Computed values

Cs2CuBiF6 in Fm-3m by GGA-PBEsol → cell length a 8.984 angstrom, crystallographic density D$_{x}$ 5.976 g/cc, average nearest-neighbor distance 2.409 angstrom
Co6 Ge6 Mg1 in P6/mmm, #191, [11$\bar{2}$0] axis strained uniaxially by +3.6% by r²SCAN → cell length a 5.030 angstrom, unit-cell parameter c 7.570 angstrom, crystallographic density D$_{x}$ 7.973 g/cc, average nearest-neighbor distance 2.411 angstrom, minimum first-shell distance around Mg 2.553 angstrom, longest Mg–X distance (X = first-shell neighbor) 3.224 angstrom [observed: unstrained Co6 Ge6 Mg1 (P6/mmm): a = 5.071, c = 7.745 Å (diffraction)]
CaTl2Si2 in P4mm by GGA-PBEsol → cell length a 4.485 angstrom, unit-cell parameter c 7.094 angstrom, crystallographic density D$_{x}$ 5.878 g/cc, average nearest-neighbor distance 2.831 angstrom, minimum first-shell distance around Si 2.742 angstrom, longest Si–X distance (X = first-shell neighbor) 3.230 angstrom
Hg2 S1 Se1 in P3m1, #156, -3% biaxial strain parallel to (0001) by GGA-PBE → cell length a 4.206 angstrom, unit-cell parameter c 7.282 angstrom, crystallographic density D$_{x}$ 7.622 g/cc, average nearest-neighbor distance 2.599 angstrom, minimum first-shell distance around Se 2.671 angstrom, longest Se–X distance (X = first-shell neighbor) 2.689 angstrom
Cd2 Mg2 Se1 Te3 in Fmm2, #42 by r²SCAN → cell length a 9.055 angstrom, b 9.061 angstrom, unit-cell parameter c 12.71 angstrom, crystallographic density D$_{x}$ 4.683 g/cc, average nearest-neighbor distance 2.690 angstrom
scheelite ZrGeO$_{4}$ by GGA-PBEsol → cell length a 4.869 angstrom, unit-cell parameter c 10.54 angstrom, crystallographic density D$_{x}$ 6.061 g/cc, average nearest-neighbor distance 1.840 angstrom [observed: a = 4.866, c = 10.55 Å]
Cd2 Hg1 Mg1 Te4 in Pm, #6, [010] axis strained uniaxially by -2.25% by GGA-PBEsol → cell length a 6.562 angstrom, b 4.494 angstrom, unit-cell parameter c 9.181 angstrom, crystallographic density D$_{x}$ 5.889 g/cc, average nearest-neighbor distance 2.793 angstrom, minimum first-shell distance around Hg 2.811 angstrom
Nb1 Sc1 Si2 in Pmc2$_{1}$, #26, -0.5% biaxial strain parallel to (001) by GGA-PBE → cell length a 3.711 angstrom, b 5.157 angstrom, unit-cell parameter c 6.815 angstrom, crystallographic density D$_{x}$ 4.940 g/cc, average nearest-neighbor distance 2.539 angstrom, minimum first-shell distance around Si 2.419 angstrom
N1 Ti1 by GGA-PBE → cell length a 4.251 angstrom, crystallographic density D$_{x}$ 5.349 g/cc, average nearest-neighbor distance 2.126 angstrom [observed: a = 4.24 Å (fcc, bulk), density = 5.39 g/cm³]
Ba2 I2 O1 in Cmmm, #65, [010] axis strained uniaxially by -1% by GGA-PBE → cell length a 6.218 angstrom, b 14.85 angstrom, unit-cell parameter c 3.894 angstrom, crystallographic density D$_{x}$ 5.030 g/cc, average nearest-neighbor distance 3.065 angstrom, minimum first-shell distance around Ba 2.623 angstrom
MnP-type NiSi, -0.8% biaxial strain parallel to (010) by GGA-PBEsol → cell length a 5.076 angstrom, b 3.387 angstrom, unit-cell parameter c 5.462 angstrom, crystallographic density D$_{x}$ 6.138 g/cc, average nearest-neighbor distance 2.262 angstrom, minimum first-shell distance around Ni 2.262 angstrom [observed: NiSi (Pnma): a = 5.173, b = 3.338, c = 5.605 Å (diffraction, on the paper's own axes); unstrained NiSi (B31 (MnP type), Pnma): density = 5.86 g/cm³]
Cu3 S2 Se2 V1 in Cmm2, #35, -1.2% biaxial strain parallel to (010) by r²SCAN → cell length a 7.526 angstrom, b 7.960 angstrom, unit-cell parameter c 5.410 angstrom, crystallographic density D$_{x}$ 4.751 g/cc, average nearest-neighbor distance 2.263 angstrom, minimum first-shell distance around Se 2.343 angstrom
Nb1 O4 Y1 in I$\bar{4}$m2, #119, [110] axis strained uniaxially by +1% by GGA-PBEsol → cell length a 4.000 angstrom, unit-cell parameter c 10.91 angstrom, crystallographic density D$_{x}$ 4.675 g/cc, average nearest-neighbor distance 2.008 angstrom, minimum first-shell distance around Y 2.144 angstrom, longest Y–X distance (X = first-shell neighbor) 2.144 angstrom [observed: unstrained Nb1 O4 Y1 (C2/c): density = 5.52 g/cm³]
O6 Sn1 Sr2 Ti1 in Fm$\bar{3}$m, #225, 4.5 GPa by GGA-PBE → cell length a 7.981 angstrom, crystallographic density D$_{x}$ 5.720 g/cc, average nearest-neighbor distance 2.132 angstrom, minimum first-shell distance around O 1.947 angstrom, longest O–X distance (X = first-shell neighbor) 2.043 angstrom, ΔV/V -2.687 %
Al1 Co1 Mo1 Ti1 in Pmmm, #47 by GGA-PBE → cell length a 3.205 angstrom, b 4.093 angstrom, unit-cell parameter c 4.284 angstrom, crystallographic density D$_{x}$ 6.788 g/cc, average nearest-neighbor distance 2.599 angstrom, minimum first-shell distance around Co 2.599 angstrom
tetragonal BaTiO$_{3}$ in P4mm, #99, +1.5% biaxial strain parallel to (001) by GGA-PBEsol → cell length a 4.019 angstrom, unit-cell parameter c 3.970 angstrom, crystallographic density D$_{x}$ 6.039 g/cc, average nearest-neighbor distance 2.108 angstrom, minimum first-shell distance around O 1.863 angstrom, longest O–X distance (X = first-shell neighbor) 2.012 angstrom [observed: unstrained BaTiO3 (P4mm): density = 6 g/cm³ (300 K); unstrained BaTiO3 (tetragonal, P4mm): a = 3.98, c = 4.018 Å]
B4 Mn1 Tm1 in Pbam, #55 by GGA-PBE → cell length a 5.869 angstrom, b 11.35 angstrom, unit-cell parameter c 3.368 angstrom
rhombohedral BiAlO$_{3}$ by GGA-PBEsol → cell length a 5.360 angstrom, unit-cell parameter c 13.23 angstrom, crystallographic density D$_{x}$ 8.595 g/cc, average nearest-neighbor distance 1.977 angstrom, minimum first-shell distance around O 1.883 angstrom, longest O–X distance (X = first-shell neighbor) 1.959 angstrom [observed: a = 5.375, c = 13.391 Å (powder), density = 8.201 g/cm³ (perovskite, from unit-cell volume)]
Bi7 Sb1 in R3m, #160, [0001] axis strained uniaxially by +2% by GGA-PBE → cell length a 9.081 angstrom, unit-cell parameter c 12.39 angstrom, crystallographic density D$_{x}$ 8.924 g/cc, average nearest-neighbor distance 3.059 angstrom, minimum first-shell distance around Bi 3.024 angstrom, longest Bi–X distance (X = first-shell neighbor) 3.100 angstrom
Ge2Si5C5 in Cm by GGA-PBE → cell length a 14.70 angstrom, b 3.281 angstrom, unit-cell parameter c 6.661 angstrom, crystallographic density D$_{x}$ 3.668 g/cc, average nearest-neighbor distance 1.890 angstrom, lattice angle β of the conventional cell 103.0 degrees
Mg1 O4 Sn3 in Amm2, #38, -0.8% biaxial strain parallel to (001) by PBE+D3(BJ) → cell length a 3.875 angstrom, b 7.487 angstrom, unit-cell parameter c 9.456 angstrom, crystallographic density D$_{x}$ 5.381 g/cc, average nearest-neighbor distance 2.103 angstrom, minimum first-shell distance around O 1.991 angstrom
C3 Nb1 Ta1 Ti1 in I4mm, #107 by GGA-PBEsol → cell length a 3.115 angstrom, unit-cell parameter c 13.19 angstrom, crystallographic density D$_{x}$ 9.283 g/cc, average nearest-neighbor distance 2.163 angstrom
Ge3 Mo1 Si3 W2 in I4mm, #107 by r²SCAN → cell length a 3.267 angstrom, unit-cell parameter c 24.01 angstrom, crystallographic density D$_{x}$ 9.927 g/cc, average nearest-neighbor distance 2.611 angstrom, minimum first-shell distance around W 2.594 angstrom, longest W–X distance (X = first-shell neighbor) 2.812 angstrom
Ga1 In1 P2 in P3m1, #156, [1$\bar{1}$00] axis strained uniaxially by -1% by GGA-PBE → cell length a 4.026 angstrom, unit-cell parameter c 19.96 angstrom, crystallographic density D$_{x}$ 4.356 g/cc, average nearest-neighbor distance 2.445 angstrom, minimum first-shell distance around Ga 2.376 angstrom, longest Ga–X distance (X = first-shell neighbor) 2.452 angstrom